DFT results

HSE06+D3(BJ) run on B3AlP2As2 [No. 8], (010) slab, film thickness 8.5 Å finished: computed minimum direct band gap = 1.175 eV
HSE06@PBE run on ordered In0.5Ga0.5N [No. 156], (11-20) slab, film thickness 6.7 Å finished: computed minimum direct band gap = 1.836 eV; vs experimental value: In0.5Ga0.5N (alloy, wurtzite, P63mc): band gap 1.75 eV (film, 295 K, optical absorption)
PBE run on rocksalt MgO, (001) slab, film thickness 6.4 Å finished: computed minimum direct band gap = 3.427 eV; vs experimental value: bulk MgO (rocksalt, Fm-3m): band gap 7.77 eV (300 K)
HSE06@PBE run on In2Ga2AlP5 [Cm], (010) surface, 7.9 Å film finished: computed minimum direct band gap = 2.297 eV
rev-vdW-DF2 run on ZrPt2Se3Te3 [No. 8], 2D slab, 2-layer stack (remark: doubtful: the gap is so narrow that the bands may be crossed or inverted) finished: computed minimum direct band gap = 0.270 eV
r2SCAN+rVV10 run on 1T-SnSe2 [P-3m1], sheet, 3 layers finished: computed minimum direct band gap = 1.198 eV; vs experimental value: bulk SnSe2 (CdI2 type, P-3m1): smallest direct gap 1.62 eV (single crystal, 300 K, forbidden direct transitions, optical absorption edge)
HSE06@PBE run on SiP [C2/m], sheet, 3 layers finished: computed minimum direct band gap = 1.857 eV; vs experimental value: bulk SiP (Cmc21): band gap 1.71 eV
HSE06@PBE run on delafossite AgAlO2 [R-3m], (11-20) surface, 5.8 Å film finished: computed minimum direct band gap = 2.838 eV